| compound | symmetry | case | theory | remark | result | experimental value |
|---|---|---|---|---|---|---|
| NbWSi4 | C2/m | - | PET-OMat-S (machine-learned potential) | - | ΔE_f -0.39 eV atom⁻¹ | - |
| Ti2Ag | No. 139 | Pt_Ag center, 1/9 substitution | GGA-PBEsol | - | average DOS within approximately ±0.4 eV of the Fermi level 0.743 states/eV per atom | - |
| PdAsSe | No. 198 | - | r²SCAN | - | unit-cell parameter a 6.143 Å; crystal density 7.459 g/cm^3; mean nearest-neighbor separation 2.460 Å; shortest interatomic distance 2.428 Å | a = 6.092 Å; PdAsSe (kalungaite, Pa-3): density 7.59 g/cm³ (calculated from X-ray cell, natural mineral) |
| ordered W0.25Mo0.75S1.25Se0.75 | No. 6 | - | PBE+D3(BJ) | - | ΔE_f -0.87 eV atom⁻¹ | - |
| gallium(III) arsenide (GaAs) | - | (110) slab, t_film = 8.2 Å | PET-MAD-S 1.6 (machine-learned potential) | - | surface energy 0.67 J m⁻² | surface energy 0.86 J/m² (zinc-blende, (110) face) |
| Pt3Se4Te2 | No. 156 | - | LDA | doubtful: it includes the strain energy of another functional's geometry | ΔE_f -0.40 eV atom⁻¹ | - |
| sinoite (disilicon dinitride oxide) | - | (010) slab, t_film = 11.0 Å | r2SCAN+D3(BJ) | - | electron affinity χ 3.10 eV | - |
| PbCdI4 | P3m1 | neutral Cd-on-Pb antisite, 24-atom cell, from the pure elements | PET-OMat-S (machine-learned potential) | doubtful: it includes the strain energy of another functional's geometry | E_form 0.14 eV | - |
| KNa4Cl5 | Immm | neutral H interstitial, 30-atom cell, from the pure elements | GGA-PBE | doubtful: it includes the strain energy of another functional's geometry | E_form 2.46 eV | - |
| CoPtSi2 | No. 31 | (100) slab, t_film = 6.8 Å | GGA-PBEsol | - | surface energy 2.20 J m⁻² | - |
| β-BaZn2P2 | - | - | GGA-PBEsol | - | mean atomic volume 20.5 Å3/atom | volume 21.37 Å³/atom (diffraction) |
| ferrous sulfide (FeS) | No. 129 | - | PBE+D3(BJ) | - | unit-cell parameter a 3.578 Å; c-axis lattice parameter 4.864 Å; crystal density 4.687 g/cm^3; mean nearest-neighbor separation 2.168 Å; average layer spacing d_avg 4.864 Å | a = 3.675, c = 5.03 Å (mackinawite), density 4.3 g/cm³ (mackinawite, natural mineral, minor Ni, calculated from X-ray cell) |
| ordered Sn0.5Ge0.5S2 | - | Al_Ge center in a sheet, 25% Al doping | HSE06 | doubtful | IP 7.09 eV | - |
| ordered CuIn0.5Al0.5O2 | No. 166 | Pb_In center, 1/4 substitution | HSEsol | - | theoretical maximum bandgap in the neighbourhood of the Fermi energy 1.069 eV; theoretical energy gap between occupied and unoccupied states 0.000 eV | - |
| TiSnSe4 | P2/m | sheet, 1 layer | GGA-PBEsol | - | theoretical electronic band gap 0.00 eV | - |
| Zr2Sn2S5Se3 | Cm | neutral Se-on-Sn antisite (next to 4 S and 2 Se), 24-atom cell, from the pure elements | LDA | doubtful: it includes the strain energy of another functional's geometry | E_form 1.65 eV | - |
| beta-tin(IV) nitride | No. 176 | (0001) slab, t_film = 6.9 Å | GGA-PBE | - | electron affinity χ 5.53 eV | - |
| ordered Cd0.5Zn0.5GeO3 | No. 146 | V_Ge (q = 0) center (site 2 of 2), 40-atom supercell | SCAN | - | total magnetization of the cell 4 μ_B; largest single-site spin moment (m_max) 0.377 μ_B | - |
| TiSi2 | - | (001) film, about 7 Å thick, with Al for the outermost Si | GGA-PBEsol | - | average DOS within approximately ±0.2 eV of the Fermi level 0.835 states/eV per atom | - |
| ordered Cd0.5Zn0.5Se0.25Te0.75 | No. 25 | - | GGA-PBE | - | unit-cell parameter a 4.449 Å; unit-cell parameter b 8.858 Å; c-axis lattice parameter 6.319 Å | - |
| Ru5Rh2 | No. 12 | (100) slab, t_film = 4.4 Å | r2SCAN+SOC | doubtful: it includes the strain energy of another functional's geometry | surface energy 2.81 J m⁻² | - |
| ordered Hf0.5Ti0.5N | No. 123 | Sn_Ti center, 1/8 substitution | LDA | - | ΔE_sub 6.34 eV | - |
| NiAl3 | R-3m | (11-20) surface, 4.3 Å film | MEAM (force field) | - | surface energy 1.07 J m⁻² | - |
| ordered Al0.75Ga0.25P0.5As0.5 | No. 42 | - | r2SCAN+D3(BJ) | doubtful: it includes the strain energy of another functional's geometry | formation energy referenced to the P-4m2 phases of Al2PAs and Ga2PAs 2.292 meV per atom | - |